Computed values

formula	symmetry	system	method	volume [Å³ per atom]	experimental value
tetragonal Cs$_2$HfClBr$_5$	I4mm, tetragonal	-	HSE06 hybrid DFT	37.5	-
MgSc2Co	P4/mmm	-	PET-OMat-S (machine-learned potential)	19.6	-
rhombohedral Nb$_7$Ni	R-3m, rhombohedral	-0.5% uniaxial deformation along [11-20]	PET-OMat-S (machine-learned potential)	17.4	-
Mn2AlB2 MAB phase	Cmmm	+2% uniaxial strain along [001]	r2SCAN meta-GGA	9.0	unstrained Mn2AlB2 (Cmmm): volume = 9.35 Å³/atom (diffraction)
tetragonal FeGeAl	I4mm, tetragonal	-	DFT (PBEsol)	12.9	-
rhombohedral Mg$_2$ScNi$_9$	R-3m, rhombohedral	-	r2SCAN meta-GGA	12.6	-
beta-tellurium dioxide	Pbca, orthorhombic	at 4 GPa	PET-OMat-S+D3(BJ) (machine-learned potential)	14.1	TeO2 (Pbca) at ambient pressure: volume = 15.36 Å³/atom (diffraction)
triclinic C$_{16}$H$_{10}$HgN$_4$O$_2$	P-1, triclinic	at 2 GPa	r2SCAN+D3(BJ)	9.3	C16H10HgN4O2 (P-1) at ambient pressure: volume = 10.44 Å³/atom (85 K, diffraction)
tetragonal K$_2$VFCl$_4$	P4/mmm, tetragonal	-	rSCAN	25.5	-
YCuGeS3	P21/m	-	SG4	19.8	-
rhombohedral CdInSbTe	R3m, rhombohedral	-	r2SCAN meta-GGA	35.3	-
trigonal ordered Hf$_{0.75}$Zr$_{0.25}$Sb$_{0.5}$As$_{0.5}$	P-3m1, trigonal	(10-10) in-plane biaxial strain of +1.5%	PET-OMAD-S (machine-learned potential)	21.6	-
CsMg4PAs2	P4/mmm	-	r2SCAN meta-GGA	26.3	-
cubic YAuZn$_4$	F-43m, cubic	-	DFT (PBEsol)	16.6	-
Ba6Bi3S2	I4/mmm	-	HSE06 hybrid DFT	44.3	-
LaY2RhPd2Si3	Amm2	-	DFT-LDA	18.2	-